First-principles data

Within r2SCAN, Ca2WTeO8 in I-4 (-1% biaxial strain in the (100) plane) is found to have a V/N of 13.0 Å^3/atom.
Within PBEsol, PtNiS2 in Pmmm is found to have a longest Ni–neighbour distance in the first coordination sphere of 2.163 Å.
Within PBE, AlCuMnZn in P4mm, #99 (at 12 GPa) is found to have an a of 2.700 Å, a c-axis length of 6.655 Å, a ρ of 7.220 g/cm^3, an average nearest-neighbour interatomic distance of 2.523 Å, a d$_{min}$(Al–first shell) of 2.520 Å and a longest Al–neighbour distance in the first coordination sphere of 2.700 Å.
Within PBE, BInSb$_2$ in P$\bar{4}$m2, #115 ((100) in-plane biaxial strain of +3%) is found to have a computed band gap of 0.00 eV.
Se$_5$TaTe$_3$W$_3$ in Pm, #6 was studied in revTPSS (remark: doubtful: it includes the strain energy of another functional's geometry), where its formation enthalpy equals -0.43 eV per atom.
ScB5N6 in R32 was studied in PBE+D3(BJ), where its a equals 4.624 Å, its c-axis length equals 18.47 Å, its ρ equals 2.667 g/cm^3, its average nearest-neighbour interatomic distance equals 1.508 Å, its d$_{min}$(N–first shell) equals 1.383 Å and its longest N–neighbour distance in the first coordination sphere equals 1.543 Å.
ordered Mg$_{0.5}$Zn$_{0.5}$Te in R3m, #160 was studied in PBE0, where its computed minimum direct band gap equals 3.114 eV.
Within LDA+SOC, an atomically thin sheet of ordered ZrS$_{1.5}$Se$_{0.5}$ (biaxially strained in plane by +1.6%) is found to have a VBM depth below vacuum of 6.84 eV.
Co$_2$EuFe$_4$Ge$_6$ in Cmcm, #63 was studied in PBE+U, where its net magnetic moment μ equals 0.07 μB per atom.
Within PBE, InSc3O6 in Cm is found to have a d$_{min}$(O–first shell) of 1.997 Å and a longest O–neighbour distance in the first coordination sphere of 2.447 Å.
Within PBEsol, ordered GaAs$_{0.6}$Sb$_{0.4}$ in R3m, #160 ((11$\bar{2}$0) in-plane biaxial strain of +2.4%) is found to have an a of 4.202 Å, a c-axis length of 51.76 Å, a ρ of 5.242 g/cm^3, an average nearest-neighbour interatomic distance of 2.528 Å, a d$_{min}$(As–first shell) of 2.482 Å and a longest As–neighbour distance in the first coordination sphere of 2.558 Å.
Within PBEsol, S$_2$SeZn$_3$ in Imm2, #44 ((010) in-plane biaxial strain of -1%) is found to have a V/N of 20.0 Å^3/atom.
In experiments on GeS0.25Se0.75 (alloy, Pnma), the band gap is 1.27 eV (nanostructure, diffuse reflectance). Within GLLB-SC, Ge4SSe3 in Pm (-2.4% biaxial strain in the (001) plane) is found to have a computed band gap of 0.69 eV.
Within PBEsol, LiGaHf2O6 in P4/mmm is found to have a computed band gap of 0.00 eV.
Within WC, MoNTa in P4/nmm, #129 is found to have a D(E) averaged from about 0.2 eV below to about 0.2 eV above E$_F$ of 0.258 states/eV per atom.
Within PBE, In$_7$Ni$_4$Sb in R3m, #160 ((0001) in-plane biaxial strain of +2.4%) is found to have a perpendicular strain ε$_⊥$ along the (0001) normal of -2.257 %.
CGeSiSn in R3m, #160 (+1% axial strain in the [0001] direction) was studied in PBEsol, where its average transverse strain equals -0.146 %.
Within PET-OMat-S (machine-learned potential), AsBGaSb in R3m, #160 is found to have an elastic stiffness coefficient c$_{11}$ of 123.6 GPa, an elastic stiffness coefficient c$_{12}$ of 44.09 GPa, an elastic stiffness coefficient c$_{13}$ of 28.64 GPa, an elastic stiffness coefficient c$_{33}$ of 82.65 GPa and an elastic stiffness coefficient c$_{44}$ of -8.17 GPa.
ClLiO$_6$Pt in P312, #149 was studied in PBEsol+U, where its V/N equals 10.5 Å^3/atom.
Within PBEsol, Ru$_3$Sb$_4$ in C2/m, #12 (+2.25% axial strain in the [010] direction) is found to have an a of 12.40 Å, a lattice parameter b of 4.194 Å, a c-axis length of 5.462 Å, a ρ of 9.555 g/cm^3, an average nearest-neighbour interatomic distance of 2.639 Å and a d$_{min}$(Sb–first shell) of 2.588 Å.
Within PBEsol, IO$_4$PSb$_4$ in C2/m, #12 is found to have a V/N of 17.9 Å^3/atom.
Within SevenNet-l3i5 (machine-learned potential), AgLaTiO4 in I4mm is found to have an incompressibility of 132 GPa.
An atomically thin sheet of Bi$_2$GeSe$_4$ was studied in r2SCAN (remark: doubtful), where its E$_{vac}$ − E$_{CBM}$ equals 4.79 eV.
Experiment gives MoTe2 (2H, P63/mmc) at ambient pressure a band gap of 1.0 eV (bulk, indirect). Within GW (G0W0 from PBE), hexagonal MoTe$_2$ (at 1.5 GPa) is found to have a computed band gap of 0.85 eV.